Computed values

crystal, space group, case, method, remark, result, observed
PtSi2, Fm-3m, (110) surface, r2SCAN meta-GGA, -, surface energy 0.95 J/m², -
LaAsS3, P21/m, -, r2SCANh, -, theoretical least direct gap 2.07 eV; theoretical band gap with spin-orbit coupling 2.05 eV; density 4.38 g/cm³; energy above competing phases 38 meV/atom, -
C1b MgAgAs, -, -, r2SCAN meta-GGA, -, volume 20.7 Å³ per atom, volume = 20.25 Å³/atom (diffraction)
Na2ZnGeO4, Pmn21, -, HSE06 hybrid DFT, -, formation energy -1.75 eV per atom, -
Pb6CdTe7, R-3, -, HSE06 hybrid DFT, -, theoretical least direct gap 1.47 eV, -
CaDyTiNbO4N2, P21, -, MS2, 4f levels left out, theoretical least direct gap 2.03 eV, -
CsGaP2, P21, temperature: 300, r2SCAN meta-GGA, -, lattice thermal conductivity in its best direction at 300 K by the Boltzmann equation in r2SCAN 2.24 W/(m K); mean lattice thermal conductivity with one isotope of each element at 300 K by the Boltzmann equation in r2SCAN 1.75 W/(m K); share of the heat-carrying phonons' scattering that is by four-phonon collisions at 300 K by the Boltzmann equation in r2SCAN 7.8 %; free path beyond which half of the heat is carried at 300 K by the Boltzmann equation in r2SCAN 15.5 nm; lattice thermal conductivity along a at 300 K by the Boltzmann equation in r2SCAN 2.24 W/(m K); lattice thermal conductivity along b at 300 K by the Boltzmann equation in r2SCAN 2.19 W/(m K), -
AlTa3O6, P6322, -, r2SCAN meta-GGA, -, magnetic moment 0.00 μB per atom, -
Na2BaO, I4/mmm, -, r2SCAN meta-GGA, -, formation energy -1.35 eV per atom, -
MoOF4, I4, -, G₀W₀@r2SCAN (with r2SCAN's spin-orbit coupling added), -, theoretical least direct gap by G0W0 with spin-orbit coupling 7.33 eV; theoretical excess of the least direct gap over the band gap by G0W0 with spin-orbit coupling 0.08 eV, -
Co3Si2O5Cl4, P31m, -, r2SCAN+U+rVV10, the magnetic order is undecided, largest atomic moment 2.58 μB; magnetisation 0.51 T; lead of parallel spins over the best other order 0.0 meV per magnetic atom, -
Sc2CuN, P4/nmm, -, r2SCAN meta-GGA, -, bulk modulus 130 GPa, -
HfRhIr2, P4/mmm, -, r2SCAN meta-GGA, -, volume 15.2 Å³ per atom, -
ZnGaNOF6, Pnma, element: N, the Bethe-Salpeter equation for an X-ray absorption spectrum (on r2SCAN's bands), -, cross-section at the first peak of the N K edge by the Bethe-Salpeter equation 10.53 Mb, -
Re6IrB3, P63mc, (11-22) surface, r2SCAN meta-GGA, -, surface energy 3.38 J/m², -
ordered Mg0.75Cd0.25S, Pm-3m, (310) surface, r2SCAN meta-GGA, -, surface energy 0.58 J/m², -
ordered BaGe2Te1.5Se3.5, F-43m, -, G₀W₀@r2SCAN (with r2SCAN's spin-orbit coupling added), -, theoretical least direct gap by G0W0 with spin-orbit coupling 2.13 eV; theoretical excess of the least direct gap over the band gap by G0W0 with spin-orbit coupling 0.00 eV, -
Mg2Al2Ge3Te3O20, Cmm2, "temperature: 300, grain: 20", "Boltzmann equation in PET-MAD, on a structure that the potential relaxed and DFT didn't", -, mean lattice thermal conductivity in grains of 20 nm at 300 K by the Boltzmann equation in a learned potential 5.31 W/(m K), -
FeAl3, P42/mnm, -, r2SCAN meta-GGA, -, density 3.73 g/cm³; energy above competing phases 19 meV/atom; cohesive energy 4.07 eV/atom, FeAl3 (C2/m): density = 3.896 g/cm³
LuTa2N2, R-3m, -, r2SCAN meta-GGA, -, density 14.35 g/cm³; energy above competing phases 63 meV/atom; cohesive energy 7.35 eV/atom; states at Fermi level 0.31 per eV per atom, -
Y2Ag7O2Br7Cl2, I4/mmm, pair: Br Cl, "PET-MAD, in a cluster expansion on structures that the potential relaxed and DFT didn't", -, ordering energy by a learned potential's cluster expansion -2 meV per atom, -
Sc2MoTc3, P63/mmc, (10-11) surface, r2SCAN meta-GGA, -, surface energy 2.42 J/m², -
La2SnH, P4/nmm, spin-orbit: if heavy, "Eliashberg theory (on r2SCAN's linear response, with PBEsol's spin-orbit correction)", -, "superconducting temperature by isotropic Eliashberg theory in r2SCAN, with any correction for spin-orbit coupling 0.7 K; superconducting temperature by anisotropic Eliashberg theory in r2SCAN, with any correction for spin-orbit coupling 0.8 K; electron-phonon coupling λ in r2SCAN, with any correction for spin-orbit coupling 0.48; logarithmic mean energy of the phonons that couple in r2SCAN, with any correction for spin-orbit coupling 10.5 meV; Sommerfeld coefficient γ in r2SCAN, with any correction for spin-orbit coupling 11.50 mJ/(mol K²); London penetration depth without defects in r2SCAN, with any correction for spin-orbit coupling 98 nm", -
CsIr2As2, I4/mmm, spin-orbit: if heavy, "the bands' velocities (r2SCAN, with PBEsol's spin-orbit correction)", -, "plasma energy in r2SCAN, with any correction for spin-orbit coupling 3.23 eV", -
ordered In0.5Ga0.5Te, Pm, -, HSE06+D3, -, magnetic moment 0.00 μB per atom, -
Ca3LaHfTa3O14, R-3m, "start: r²SCAN, carriers: holes", "G₀W₀@r2SCAN, with spin-orbit coupling where it matters, at 300 K", -, density-of-states mass of the holes by G0W0 2.74 mₑ, -
ScAlTeO6, P321, (01-11) surface, r2SCAN meta-GGA, may be polar, surface energy 1.41 J/m², -
BaThIr2Si6, P4mm, -, r2SCAN meta-GGA, -, formation energy -0.72 eV per atom, -
Ti3CdO, Pm-3m, -, r2SCAN meta-GGA, -, magnetic moment 0.00 μB per atom, -
As2TeS2, P21/c, -, "at 0 K, the Pockels tensor", -, largest clamped Pockels coefficient r 0.00 pm/V; clamped n³r over the permittivity along the field in the best direction 0.00 pm/V; largest clamped n³r 0.00 pm/V, -
CdI, P-3m1, -, r2SCAN+rVV10, -, theoretical least direct gap 2.17 eV, -
LiIn4P3Te2, I-4m2, temperature: 300, r2SCAN+rVV10, -, lattice thermal conductivity along c at 300 K by the Boltzmann equation in r2SCAN 2.85 W/(m K), -